In the lab, Sm2Co7B3 (P6/mmm) shows a = 5.109, c = 12.77 Å (diffraction). We ran GGA-PBE on Sm2Co7B3 (space group P6/mmm) and found that its unit-cell parameter a is 5.090 Å and its unit-cell edge length c is 12.69 Å.
We ran r²SCAN on HfWN (space group P31m, No. 157) (+2.4% biaxial (11-20) strain at constant perpendicular cell length) (remark: doubtful) and found that its strain energy E_s is 29.72 meV atom⁻¹.
When stishovite (SiO₂) (space group P4₂/mnm, No. 136) is calculated with LDA (remark: doubtful: it includes the strain energy of another functional's geometry), the E − E(Ima2) is -9.16 meV atom⁻¹.
We ran GGA-PBEsol on K₅AgS₃ (space group P-62m, No. 189) and found that its mass density is 2.301 g cm⁻³, its mean nearest-neighbour distance is 2.854 Å, its unit-cell parameter a is 8.462 Å, its unit-cell edge length c is 4.649 Å and its first-shell ⟨d⟩ at the S site is 2.477 Å.
When CoB (space group Pnma, No. 62) is calculated with GGA-PBEsol (remark: doubtful), the electronic density of states near the Fermi level (within about 0.2 eV) is 0.172 states/eV per atom.
When MnFe2Pd3Ni6 (space group Pmm2) is calculated with GGA-PBE, the net spin moment is 1.20 Bohr magnetons per atom.
In experiments on unstrained Os (P63/mmc), the band gap is 0 eV (a metal, no gap). When hcp Os (+2.25% (0001) biaxial strain) is calculated with LDA, the calculated band gap E_g is 0.00 eV.
We ran GGA-PBE on Ti₃Pt₂NiGe₃ (space group I-4m2, No. 119) and found that its hole eff. mass (directional harmonic avg.) is 0.741 m_0.
When InGaS₃ (space group C2/m, No. 12) (-2% (100) biaxial strain) is calculated with GGA-PBE, the unit-cell parameter a is 17.77 Å, the b-axis length is 3.722 Å, the unit-cell edge length c is 7.076 Å, the mass density is 4.056 g cm⁻³, the mean nearest-neighbour distance is 2.353 Å and the shortest Ga–neighbor distance in the first coordination shell is 2.289 Å.
We ran HSE06@PBE on SrMgH₄ (space group Cmc2₁, No. 36) (P = 2 GPa) and found that its calculated band gap E_g is 3.63 eV.
Experiment gives unstrained OsSi (cubic FeSi type, P213) a band gap of 0.34 eV (300 K). We ran GW (G0W0@PBE) on FeSi-type OsSi (-2% (111) biaxial strain) and found that its calculated band gap E_g is 0.68 eV.
We ran WC on ZnSiO₃ (space group R32, No. 155) and found that its electron effective mass m* is 0.31 m_0.
We ran GGA-PBE on rutile-type WO₂ (remark: without LO-TO splitting) and found that its highest phonon wavenumber at q = 0 (without LO–TO splitting) is 698 1/cm.
We ran LDA on CuPt (space group P-6m2, No. 187) (keeping the NiPt lattice) and found that its average Fermi velocity is 7.240 10⁵ m/s.
When SrCaHfAlO6 (space group F-43m) is calculated with GGA-PBE, the electronic density of states near the Fermi level (within about 0.2 eV) is 0.450 states/eV per atom.
When Mg3ZnO4 (space group R-3m) is calculated with GGA-PBEsol, the calculated band gap E_g is 2.95 eV.
When Li₇Sn₂ (space group Cmmm, No. 65) (+1.5% uniaxial deformation along [010], cell otherwise fixed) is calculated with GGA-PBEsol, the electronic density of states near the Fermi level (within about 0.4 eV) is 0.169 states/eV per atom, the strain energy E_s is 0.565 meV atom⁻¹ and the applied uniaxial stress (σ > 0 for tension) is 1.012 GPa.
We ran GGA-PBE on RbK₅NiBi₅ (space group Pmmn, No. 59) and found that its calculated band gap on the k-point mesh, which may exceed the true gap (0 if below 0.1 eV) is 0.00 eV.
We ran PET-OMat-S (machine-learned potential) on ordered Co₂In₀.₅Al₀.₅ (space group P-6m2, No. 187) and found that its formation energy per atom is 0.09 eV atom⁻¹.
When RuCoSn2 (space group P6/mmm) is calculated with GGA-PBEsol, the mass density is 9.153 g cm⁻³, the mean nearest-neighbour distance is 2.625 Å, the unit-cell parameter a is 5.408 Å, the unit-cell edge length c is 8.540 Å and the average Ru-site bond length (10 nearest neighbors) is 2.711 Å.
We ran GGA-PBE on AuCuSn₂ (space group P-6m2, No. 187) (-3% uniaxial deformation along [1-100], cell otherwise fixed) and found that its electronic density of states near the Fermi level (within about 0.2 eV) is 0.335 states/eV per atom.
We ran GGA-PBEsol on ordered CdS₀.₅Se₀.₅ (space group P-4m2, No. 115) and found that its hole eff. mass (directional harmonic avg.) is 0.205 m_0.
When SrGeO₃ (space group R32, No. 155) (P = 10 GPa) is calculated with rigid-ion Morse (force field) (remark: without LO-TO splitting), the highest phonon wavenumber at q = 0 (without LO–TO splitting) is 917 1/cm.
We ran GGA-PBE on Sr₃Au₂ (space group R-3, No. 148) (sheared by +1.12% between the [0001] and [11-20] axes) and found that its electronic density of states near the Fermi level (within about 0.4 eV) is 0.660 states/eV per atom, its strain energy E_s is 0.139 meV atom⁻¹ and its shear stress component is 0.120 GPa.